| Compound | Space group | Method | Cell volume per atom [Å³ per atom] | observed |
|---|---|---|---|---|
| gurimite (barium orthovanadate) | - | GGA-PBEsol | 15.6 | volume = 15.79 Å³/atom (diffraction) |
| ordered Cs0.4Na0.6Br | C2/m, no. 12 | HSE06 hybrid DFT | 35.8 | - |
| HfTiAuN | Cmcm | PET-MAD-S 1.6 (machine-learned potential) | 14.3 | - |
| SrAg2Te2 (strontium silver telluride) | C2/c, no. 15 | PET-OMAD-S (machine-learned potential) | 30.0 | - |